Calculated properties

compound, symmetry, case, theory, remark, result, expt.
Zr3O2, P6/mmm, no spin, DFT (r2SCAN), -, volume 14.8 Å³/atom, -
Mn5Si3C, P63/mcm, (21-32) surface, DFT (r2SCAN), -, surface energy 1.77 J/m2, -
rhombohedral Y-Cr-Co compound Y2CrCo3, "R-3m, rhombohedral", -, DFT-PBEsol, -, formation energy -0.10 eV/atom, -
SrCrF5, P212121, -, r2SCAN+U, the magnetic order is undecided, net magnetic moment 0.00 μB/atom, -
orthorhombic cobalt nickel arsenide CoNiAs, "Cmcm, orthorhombic", -, DFT (r2SCAN), -, net magnetic moment 0.00 μB/atom, -
hexagonal vanadium manganese carbide V2MnC, "P63/mmc, hexagonal", -, DFT (r2SCAN), -, net magnetic moment 0.00 μB/atom, -
rhombohedral SiO7N2, "R-3m, rhombohedral", -, HSE06+D3, -, formation energy -0.93 eV/atom, -
triclinic barium samarium magnesium nitride Ba2SmMgN3, "P-1, triclinic", -, DFT (r2SCAN), -, volume 20.7 Å³/atom, -
monoclinic AuCuAgNaS2, "P2/m, monoclinic", -, DFT (r2SCAN), -, net magnetic moment 0.00 μB/atom, -
YV5Co3, Pmm2, -, DFT (r2SCAN), -, density 6.74 g/cm³; energy above competing phases 75 meV/atom; cohesive energy 4.70 eV/atom; states at Fermi level 0.67 per eV per atom, -
orthorhombic tungsten iron phosphide WFe3P2, "Pmn21, orthorhombic", -, DFT (r2SCAN), -, volume 11.6 Å³/atom, -
tetragonal Nb-Fe-Al compound NbFe4Al8, "I4/mmm, tetragonal", -, DFT (r2SCAN), -, shear modulus 90 GPa; Young's modulus 221 GPa, -
tetragonal Co-Ni-Pt compound Co2NiPt, "P4/mmm, tetragonal", "u: 7.3, double counting: fixed, bands: r2scan, kelvin: 600", r2SCAN+DMFT at 600 K with U = 7.3 eV and a fixed double counting, -, "magnetic ions' share of the states at the poorer edge of the gap by DMFT, taken as 0 if there is no gap or a wide band sets it 0.00 %", -
orthorhombic GeRu2O7, "Pnma, orthorhombic", -, r2SCAN+rVV10, -, largest atomic moment 1.10 μB; magnetisation 0.00 T; lead of parallel spins over the best other order -213 meV per magnetic atom, -
LaSb, I41md, -, DFT (r2SCAN), -, formation energy -1.28 eV/atom, "LaSb (Fm-3m): formation enthalpy -261.1 kJ/mol (300 K, direct-reaction isoperibol calorimetry)"
monoclinic lanthanum vanadium fluoride LaVF7, "P21/c, monoclinic", -, r2SCAN+U+rVV10, -, volume 13.7 Å³/atom, -